Simulation summary

Formula & Space group & Case & Functional & Remark & Result & experimental value \\
\hline
hexagonal YAlO$_{3}$ & P6$_{3}$/mmc & - & PBEsol & - & enthalpy of formation -3.36 eV/atom & YAlO3 (perovskite, Pnma): formation enthalpy -1813.4 kJ/mol (298 K) \\
NbReS$_{2}$Se$_{2}$ & P3m1 & - & PBE+D3(BJ) & - & density of states within about 0.2 eV of the Fermi energy 0.787 states/eV per atom & - \\
ZrTiN2 & P4/mmm & +2.25% biaxial strain in the (100) plane, other dimensions held & r2SCAN & - & density of states within about 0.2 eV of the Fermi energy 0.443 states/eV per atom; mean magnitude of the group velocity on the Fermi surface 6.955 10⁵ m/s; energy difference ΔE with respect to the unstrained lattice 21.40 meV/atom; average in-plane normal stress (+ tensile, − compressive) 13.24 GPa & - \\
In$_{2}$Ga$_{2}$AlSb$_{5}$ & Imm2 & - & SevenNet-l3i5 (machine-learned potential) & - & θ$_{D}$ from the mean sound velocity 181.8 K & - \\
TaNbP2 & C2 & +1% biaxial strain in the (010) plane, other dimensions held & PBE & - & calculated bandgap 0.00 eV & - \\
SnGeS$_{2}$Se$_{2}$ & Pm & under uniaxial strain of +1.6% in the [001] direction & LDA & - & mean atomic volume 21.6 Å^3/atom & - \\
beta-MoGe$_{2}$ & I4/mmm & - & r2SCAN & - & mean atomic volume 15.0 Å^3/atom & MoGe2 (Pnma): volume 15.65 Å³/atom (diffraction) \\
SnSi$_{7}$ & Pm & (100) plane strained biaxially by +1.5% & GFN1-xTB (tight binding) & without LO-TO splitting & ω$_{max}$(Γ) 452 cm-1 & - \\
TaRuAgCo & Pmmm & - & PET-OMat-S (machine-learned potential) & - & enthalpy of formation 0.07 eV/atom & - \\
AlSb & - & (111) plane strained biaxially by +1.2% & PBEsol & - & a-axis lattice constant 6.204 Å; volumetric mass density 4.138 g/cm³; average nearest-neighbor distance 2.673 Å; minimum first-shell distance around Al 2.673 Å; longest Al–neighbour distance in the first coordination sphere 2.691 Å; lattice strain perpendicular to the (111) planes -0.671 % & unstrained AlSb (F-43m): density 4.26 g/cm³ (300 K); unstrained AlSb (zincblende, F-43m): a = 6.136 Å (298 K) \\
ZnN$_{2}$H$_{4}$Se & P2$_{1}$ & - & LDA & - & mean atomic volume 10.3 Å^3/atom & - \\
HgCd$_{4}$S$_{3}$Se$_{2}$ & R3m & - & Stillinger-Weber (force field) & - & mean atomic volume 26.0 Å^3/atom & - \\